* Ga₂Co (P4/mmm, tetragonal): LAK enthalpy of formation -0.10 eV/atom
* CuAu₅ (P4/mmm, tetragonal): LDA enthalpy of formation -0.03 eV/atom
* In₃P₂As (C222, orthorhombic): PET-OMAD-S (machine-learned potential) enthalpy of formation -0.20 eV/atom
* Ta2V2WMo (P4mm): r2SCAN volumetric mass density 13.17 g cm⁻³, average nearest-neighbour interatomic distance 2.685 Å, lattice constant a 3.140 Å, cell length c 9.512 Å, ⟨d⟩ from the Mo site to its 14 NNs 2.899 Å
* CdAlGeN3 (P21): SevenNet-l3i5 (machine-learned potential) cell volume per atom 12.5 Å3/atom
* Ga₂ZnSeS₃ (Cm, monoclinic): PBEsol (remark: without LO-TO splitting) highest Γ-point phonon frequency 349 cm^-1
* Zn₃CaTe₄ (P4̄m2, tetragonal): PBEsol+U effective mass of electrons 0.12 m0
* Cu₃V (Pm3̄m, cubic): PBEsol+DMFT largest lasting magnetic moment of any d shell in the paramagnetic regime 3.010 μB, highest instantaneous on-site magnetic moment of the d electrons 3.272 μB
* LaLi₂AgP₂ (P3̄m1, trigonal), +1.5% axial strain in the [0001] direction: PBEsol+D3(BJ) (remark: doubtful: the gap is so narrow that the bands may be crossed or inverted) calculated minimum direct band gap 0.065 eV
* HfSc₂C₂ (Immm, orthorhombic): MACE-MPA-0 (machine-learned potential) arithmetic mean of the Voigt and Reuss shear moduli 77.39 GPa, Young's modulus E in the Hill approximation 195.4 GPa, Voigt-Reuss-Hill Poisson ratio ν_VRH 0.263, longitudinal wave speed cL in a polycrystal 6.164 km s⁻¹, polycrystalline shear wave velocity 3.498 km s⁻¹, elastic Debye temperature θD 465.8 K
* MgMoN2 (P63/mmc): PBEsol lattice constant a 2.897 Å, cell length c 10.51 Å, volumetric mass density 6.449 g cm⁻³, average nearest-neighbour interatomic distance 2.116 Å, shortest N–X distance (X in the first shell) 2.106 Å, maximum distance from N to its first-shell neighbors 2.147 Å [expt.: a = 2.911, c = 10.55 Å (298 K, diffraction)]
* ZnO (zinc oxide), +0.8% equibiaxial strain in (112̄0): DD-r2SCANH calculated minimum direct band gap 2.712 eV [expt.: unstrained ZnO (P63mc): band gap 3.4 eV (298 K)]
* RhZr₂Mg (P4mm, tetragonal), +0.5% axial strain in the [110] direction: PBEsol calculated energy gap 0.00 eV
* Sn₂Ba₃O₇ (Cmmm, orthorhombic), +1% equibiaxial strain in (001): PBEsol strain energy per atom 1.535 meV atom⁻¹, mean in-plane stress (negative in compression) 1.520 GPa
* TiW2Nb3C3 (R3): vdW-DF3-opt1 D(E) averaged from about 0.2 eV below to about 0.2 eV above EF 0.430 states/eV per atom
* graphite (carbon) (P6₃/mmc, hexagonal), shear strain of +3.6% between the [112̄0] and [0001] directions: LDA strain energy per atom 0.167 meV atom⁻¹, shear stress 0.174 GPa
* CoPtSi2 (Pmn21): SevenNet-l3i5 (machine-learned potential) arithmetic mean of the Voigt and Reuss shear moduli 43.90 GPa, Young's modulus E in the Hill approximation 121.0 GPa, Voigt-Reuss-Hill Poisson ratio ν_VRH 0.378, longitudinal wave speed cL in a polycrystal 4.852 km s⁻¹, polycrystalline shear wave velocity 2.146 km s⁻¹, elastic Debye temperature θD 302.8 K
* SnAgRbCl₆ (P312, trigonal): PBEsol+SOC (remark: doubtful: it includes the strain energy of another functional's geometry) enthalpy of formation -1.12 eV/atom
* NiC2N2SeS (Cm): r2SCANh maximum atom-resolved spin moment 1.552 μB
* ordered ZnSe₀.₂₅S₀.₅Te₀.₂₅ (I4̄, tetragonal), +2% biaxial strain parallel to (100), zero out-of-plane strain: r2SCAN (remark: without LO-TO splitting) highest Γ-point phonon frequency 282 cm^-1
* InSbSe₃ (Cmc2₁, orthorhombic): HSE06+D3(BJ) calculated energy gap 0.70 eV [expt.: InSbSe3 (α, orthorhombic): band gap 1.1 eV]
* NiAs-type CuSn (P6₃/mmc, hexagonal): PET-OMAD-S (machine-learned potential) wavenumber of the lowest-lying optical phonon at the Brillouin zone centre (negative if imaginary) 116.5 cm^-1
* Ga₂PdLaSi (Imm2, orthorhombic): r2SCAN+SOC D(E) averaged from about 0.2 eV below to about 0.2 eV above EF 0.247 states/eV per atom
* ordered Hf₀.₅Ti₀.₅N (Pmmn, orthorhombic): PBEsol enthalpy of formation -1.88 eV/atom
* MgS₂ (Pa3̄, cubic), +1% equibiaxial strain in (001): PET-OMAD-S (machine-learned potential) strain energy per atom 1.489 meV atom⁻¹, mean in-plane stress (negative in compression) 1.247 GPa
* ordered Mg₀.₅Cd₀.₅GeAs₂ (I4̄, tetragonal): LDA cell volume per atom 24.1 Å3/atom
* AlNbHf₂C₄ (Pmmm, orthorhombic), at the lattice parameters of Hf₂ZrAlC₄: r2SCAN average nearest-neighbour interatomic distance 2.279 Å, ⟨d⟩ from the Nb site to its 6 NNs 2.282 Å
* ordered Sc₀.₂₅Al₀.₇₅N (Pm, monoclinic), +3% equibiaxial strain in (100): r2SCAN maximum distance from N to its first-shell neighbors 2.174 Å, strain perpendicular to the (100) plane -3.191 %
* BiTaSe4 (I41/a): PBEsol enthalpy of formation -0.32 eV/atom
* V₂Hf₂C₃N (Pmmm, orthorhombic): MS-PBEl cell volume per atom 10.8 Å3/atom
* AlGa₂ZnBa (I4̄m2, tetragonal): MS2 (remark: doubtful: it includes the strain energy of another functional's geometry) enthalpy of formation -0.38 eV/atom
* W2TiMoS8 (Pmm2): LDA (remark: doubtful: it includes the strain energy of another functional's geometry) enthalpy of formation -1.07 eV/atom